Simulation summary

Compound & Symmetry & System & experiment & Theory & Remark & Result \\
\hline
Sr3Hg2P4 & C2/m & - & - & DFT-PBEsol & - & cell volume per atom 24 Å³/atom \\
Ca2Si3O8 & C2/m, monoclinic & -1% (001) biaxial strain & - & DFT-HSE06 & - & computed band gap 6.4 eV \\
La2ZrO2 & I4/mmm, tetragonal & - & - & DFT-r2SCAN & - & formation energy -1.9 eV/atom \\
V2MnIr9 & P4/mmm & - & - & SevenNet-0 (machine-learned potential) & not the ground state & formation energy -0.4 eV/atom \\
La2Au6In & Fm-3m & - & - & PET-MAD-S 1.6 (machine-learned potential) & - & cell volume per atom 23 Å³/atom \\
CuIn5S4Se4 & P-42m & - & - & DFT-r2SCAN & - & cell volume per atom 26 Å³/atom \\
Al5Ga3P4As4 & P1 & - & - & DFT-PBEsol & - & length of lattice vector a 6.964 Å; length of lattice vector b 7.018 Å; lattice constant c 7.277 Å; crystal density 4.610 g/cm³; average nearest-neighbor distance 2.542 Å; smallest first-neighbour distance of arsenic 2.594 Å \\
CdGa4Sb4Se & R3m, rhombohedral & - & - & PET-MAD-S 1.6 (machine-learned potential) & - & cell volume per atom 29 Å³/atom \\
Ba3Nb2O8 & R-3m & on the lattice of Sr3Nb2O8 & - & DFT-HSE06 & - & effective mass of electrons 0.44 mₑ \\
SrTiV2O8 & P-3m1, trigonal & - & - & DFT-HSE06 & - & computed band gap 3.7 eV \\
PdSn & P2_1/m, monoclinic & - & PdSn (Pnma): volume = 18.74 Å³/atom (diffraction) & PET-OMat-S (machine-learned potential) & - & cell volume per atom 19 Å³/atom \\
HfNbPtS6 & P3m1, trigonal & - & - & vdW-DF3-opt2 & - & DOS within ~0.2 eV of EF 0.292 states/eV per atom \\